Calculated properties

crystal; symmetry; case; observed; theory; mean atomic volume [Å³ per atom]
RbFeO6I; P312, #149; at 5 GPa; -; DFT-r2SCAN; 14
AgIn2F7; R-3m, #166; -0.75% uniaxial strain along [0001]; -; DFT-HSE06; 14
Zr4Fe7Ge6; Im-3m, #229; +1.5% biaxial strain in the (001) plane; -; PET-OMat-S (machine-learned potential); 15
MgCdZn2S4; R3m, #160; +0.75% biaxial strain in the (0001) plane; -; DFT-PBEsol; 22
BeCd3Se2Te2; Pmm2, #25; -; -; DFT-PBEsol; 28
CrB-type ZrSi; -; -2% uniaxial strain along [001]; unstrained ZrSi (Cmcm): volume = 17.49 Å³/atom (diffraction); HISS; 17
MgCu2PbSe4; I-4; -; -; DFT-PBEsol; 24
Ga5Al2N5Sb2; R3m, #160; -; -; MACE-MPA-0 (machine-learned potential); 16
Pd3IrGe4; C2/m, #12; -; -; DFT-PBEsol; 16
Sr3SnS4; Pm-3m, #221; -; -; DFT-PBEsol; 26
Li2HgSiSSe3; Cm, #8; Cm order with 50% unlike pairs; -; DFT-HSE06; 23
Hf3In2; R-3m, #166; at 0.5 GPa; -; rSCAN; 21